We ran PBE+D3(BJ) on substitutional phosphorus on the sulfur site in CdI2-type hafnium disulfide (1-in-18 doping, with +1.6% equibiaxial strain parallel to (0001)) and found that its substitution energy E_sub is 2.75 eV.
When Cu2SnS3 (Cc) is measured, the volume is 20.06 Å³/atom (293 K, diffraction). We ran PBEsol on mohite (dicopper tin trisulfide) and found that its atomic volume is 20.0 A^3/atom.